Computed values

Compound  Space group  Case  Functional  Atomic volume [A^3/atom]  experiment
ordered Mg0.5Zn0.5O  No. 166  -  DFT-PBEsol  9.5  -
NiNb2S5  Cmcm  -0.75% biaxial strain in the (010) plane  PBE+D3(BJ)  18.5  -
FeCr2Se4  C2/m  -1.5% biaxial strain in the (010) plane  MACE-MPA-0 (machine-learned potential)  18.8  -
hexagonal WSi2  No. 180  -  DFT-r2SCAN  13.4  WSi2 (I4/mmm): volume 13.48 Å³/atom (diffraction)
Zn3S2Se  No. 8  -  DFT-r2SCAN  20.6  -
PbTiO3  No. 38  -  DFT-PBE  13.0  PbTiO3 (P4mm): volume 12.67 Å³/atom (158 K, diffraction)
NbZr3O8  No. 166  -  DFT-PBEsol  10.6  -
RuCoNi2Si8  No. 99  -  DFT-PBE  13.6  -
Pt5InAs  No. 123  -  DFT-PBE  16.8  -
CuGa2Al3O8  No. 8  -  DFT-PBE  11.2  -
ordered In0.5Al0.5N  No. 156  -  DFT-PBE  13.3  -
BaCa2F6  P-3m1  -1.6% biaxial strain in the (0001) plane  DFT-PBEsol  15.2  -
TlIn2  P6/mmm  -  revPBE  30.0  -
marcasite-type FeSe2  Pnnm  -  DFT-PBEsol  15.9  volume 16.58 Å³/atom (diffraction)
D022 NbAl3  No. 139  -  AM05  15.6  -
Ag  -  -  LAK  19.3  volume 16.87 Å³/atom (diffraction)